Computed values

PBE run on CrMoN2 (P-3m1), ordered P-3m1 structure with 12% unlike-atom pairs finished: density = 7.981 g/cm³, mean distance to the nearest neighbour = 2.086 Å, lattice constant a = 2.791 Å, lattice constant c = 21.71 Å
PET-OMat-S (machine-learned potential) run on B2 ErZn (Pm-3m), -2% [110] uniaxial strain finished: energy relative to the unstrained cell = 2.456 meV/atom, uniaxial stress, positive in tension = -1.759 GPa
LDA run on ordered Cd0.5Hg0.5Se0.5Te0.5 (R3m), +0.5% [0001] uniaxial strain finished: energy relative to the unstrained cell = 0.140 meV/atom, uniaxial stress, positive in tension = 0.293 GPa
PBEsol run on La4LuSc3O12 (P-1), under +4.5% shear between [010] and [100] (remark: doubtful) finished: hole mass (harmonic mean over directions) = 1.184 m_e
PBE run on BaSrGa8 (C2/m), +2% uniaxial strain along [100] finished: density of states within about 0.2 eV of the Fermi level = 0.249 states/eV per atom, energy relative to the unstrained cell = 1.395 meV/atom, uniaxial stress, positive in tension = 0.957 GPa
PBEsol run on LiCrOS (P3m1) (remark: not the ground state) finished: density = 3.720 g/cm³, mean distance to the nearest neighbour = 2.193 Å, lattice constant a = 3.123 Å, lattice constant c = 5.654 Å, mean distance from the Cr site to its 7 nearest neighbours = 2.234 Å
PBEsol run on cesium lead triiodide (I4/mcm), +3.6% [100] uniaxial strain finished: lattice constant c = 12.66 Å, density = 5.043 g/cm³, mean distance to the nearest neighbour = 3.309 Å, shortest distance from I to its first shell of neighbours = 3.165 Å, longest distance from I to its first shell of neighbours = 3.174 Å, mean transverse strain = -1.327 %
PBE+rVV10L run on HfTiMo2C4 (C2/m), -1% uniaxial strain along [010] finished: density of states within about 0.2 eV of the Fermi level = 0.310 states/eV per atom
WC run on ordered Al0.2Sc0.8N (I4/m) finished: calculated smallest direct gap = 1.068 eV
PET-OMat-S (machine-learned potential) run on ordered In0.4Al0.6P0.2Sb0.8 (R3m) (remark: without LO-TO splitting) finished: highest zone-center phonon = 404 cm⁻¹
MEAM (force field) run on PdNi (R-3m), (0001) biaxial strain, ε = -1.5% finished: energy relative to the unstrained cell = 6.853 meV/atom, mean in-plane stress, positive in tension = -5.819 GPa
PBEsol run on ordered In0.6Ga0.4As0.4Sb0.6 (Cm), +0.75% [100] uniaxial strain finished: energy relative to the unstrained cell = 0.393 meV/atom, uniaxial stress, positive in tension = 0.605 GPa
PET-OMat-S (machine-learned potential) run on PdInSn2 (P-3m1) finished: formation energy = -0.3 eV per atom
r²SCAN run on ordered CsTa0.5Nb0.5O3 (Pmm2), (001)-plane biaxial strain: -3.6%, cell clamped out of plane (remark: doubtful) finished: hole mass (harmonic mean over directions) = 1.502 m_e
PBEsol run on MnCoAs (P4/nmm), +1% biaxial strain in the (001) plane finished: lattice constant a = 3.619 Å, lattice constant c = 5.865 Å, density = 8.162 g/cm³, mean distance to the nearest neighbour = 2.370 Å, shortest distance from Co to its first shell of neighbours = 2.347 Å, longest distance from Co to its first shell of neighbours = 2.664 Å
rev-vdW-DF2 run on NaPO3 (R3m) finished: lowest optical phonon at the zone centre (negative if imaginary) = -95.71 cm⁻¹
PET-OMat-S (machine-learned potential) run on Ta3Hf4ZrSi8 (Pmm2) finished: lowest optical phonon at the zone centre (negative if imaginary) = -81.13 cm⁻¹
PET-MAD-S 1.6 (machine-learned potential) run on rock-salt lanthanum monotelluride (Fm-3m) finished: volume = 34 Å³ per atom; vs experiment: volume 32.91 Å³/atom (diffraction)
PET-MAD-S 1.6 (machine-learned potential) run on PtNiGe2 (Pmc21), (001) biaxial strain, ε = -1.2% finished: volume = 15 Å³ per atom
r²SCAN run on W3Ta5 (P2/m), on the lattice of W3Mo5 finished: density of states within about 0.2 eV of the Fermi level = 0.693 states/eV per atom
MACE-MPA-0 (machine-learned potential) run on Ru3O8 (Cmmm) finished: volume = 11 Å³ per atom
Stillinger-Weber (force field) run on ordered W0.5Mo0.5Se2, atomically thin sheet, uniaxial ΔL/L0 = +0.75% along the in-plane direction orthogonal to a shortest lattice vector (remark: doubtful: the cell may not be fully relaxed; without LO-TO splitting) finished: highest zone-center phonon = 392 cm⁻¹
PBE run on spinel Sn3N4 (Fd-3m), at 6 GPa finished: electron effective mass = 0.10 electron masses
WC run on Mn6O (P-31m) finished: density of states within about 0.2 eV of the Fermi level = 1.152 states/eV per atom